PbSe2Ta (P-6m2, #187) by LAK => unit-cell edge length a 3.530 Å, unit-cell edge length c 9.620 Å [experiment: a = 3.447, c = 9.353 Å (295 K, powder X-ray diffraction)]
In4Te3 (Pnnm) by r2SCAN+D4 => unit-cell edge length a 12.884 Å, unit-cell edge length b 15.871 Å, unit-cell edge length c 4.452 Å [experiment: a = 12.756, b = 15.63, c = 4.441 Å (diffraction, on the paper's own axes)]
CdCl2-type I2Ni by vdW-DF-cx => unit-cell edge length a 3.891 Å, unit-cell edge length c 18.748 Å [experiment: a = 3.892 Å (CdCl2 type)]
Na2Zn3(SeO3)4 (C2/c) by BLYP => unit-cell edge length a 12.953 Å, unit-cell edge length b 6.873 Å, unit-cell edge length c 15.174 Å, unit-cell angle β 89.89 deg
La5Si3 (I4/mcm, #140) by MS2 => unit-cell edge length a 7.982 Å, unit-cell edge length c 13.725 Å [experiment: a = 7.95 Å]
antifluorite Li2S by optB86b-vdW => unit-cell edge length a 5.679 Å [experiment: a = 5.71 Å (fluorite, X-ray diffraction)]
cubic F3KMn by rev-vdW-DF2 => unit-cell edge length a 4.193 Å [experiment: a = 4.185 Å (cubic perovskite)]
orthorhombic YFeO3 (Pnma) by BLYP => unit-cell edge length a 5.704 Å, unit-cell edge length b 7.741 Å, unit-cell edge length c 5.344 Å [experiment: a = 5.591, b = 7.604, c = 5.282 Å (powder XRD, on the paper's own axes)]
antifluorite K2O (Fm-3m) by revTPSS => unit-cell edge length a 6.415 Å [experiment: a = 6.436 Å (anti-fluorite, 298 K)]
covellite CuS by revPBE+D3 => unit-cell edge length a 3.732 Å, unit-cell edge length c 16.081 Å [experiment: a = 3.77, c = 16.29 Å (covellite)]
orthorhombic S2Si by vdW-DF-cx => unit-cell edge length a 5.528 Å, unit-cell edge length b 9.486 Å, unit-cell edge length c 5.552 Å [experiment: a = 5.564 Å (structure determination, on the paper's own axes)]
PtCu3 (Pm-3m) by optB86b-vdW => unit-cell edge length a 3.701 Å [experiment: a = 3.68 Å (cP4)]
zircon DyO4V by r2SCAN+D4 => unit-cell edge length a 7.102 Å, unit-cell edge length c 6.260 Å [experiment: a = 7.135, c = 6.288 Å (diffraction)]
CoGa3 (P42/mnm, #136) by r2SCAN+D4 => unit-cell edge length a 6.156 Å, unit-cell edge length c 6.364 Å [experiment: a = 6.23, c = 6.431 Å (tetragonal)]
Na2Ti2Sb2O (I4/mmm) by r2SCAN0 => unit-cell edge length a 4.207 Å, unit-cell edge length c 16.336 Å [experiment: a = 4.144, c = 16.561 Å]
Co2Na7O6 (C2/c, #15) by r2SCAN+D4 => unit-cell edge length a 14.511 Å, unit-cell edge length b 5.695 Å, unit-cell edge length c 10.474 Å, unit-cell angle β 105.35 deg